Within PBEsol, lutetium nickel borocarbide (I4/mmm) (+0.5% uniaxial strain along [001]) is found to have a bulk resistivity at room temperature of 39.3 μΩ-cm. Measurements on unstrained LuNi2B2C (I4/mmm) find a resistivity of 36 μΩ cm (single crystal, 300 K, dc transport). SrNi2Ge (P63/mmc) was studied in r2SCAN, where its bulk resistivity at room temperature equals 11.5 μΩ-cm. Within PBEsol, Sn1 Y2 Zn6 (P-3m1) is found to have a bulk resistivity at room temperature of 35.5 μΩ-cm. Within r2SCAN, Ta3Nb3Pt2 (R32) (remark: doubtful) is found to have a bulk resistivity at room temperature of 222.6 μΩ-cm. Ag1 Au1 Te2 (P3m1) was studied in r2SCAN, where its bulk resistivity at room temperature equals 58.5 μΩ-cm. Ni2 Sb1 Zr1 (P6_3/mmc) was studied in PBEsol, where its bulk resistivity at room temperature equals 53.9 μΩ-cm. Within r2SCAN, Mg2 Rh1 (I4/mcm) is found to have a bulk resistivity at room temperature of 6.5 μΩ-cm. O1 Sc2 (P6_3mc) (on the lattice of Sc2N) was studied in PBEsol, where its bulk resistivity at room temperature equals 114.9 μΩ-cm.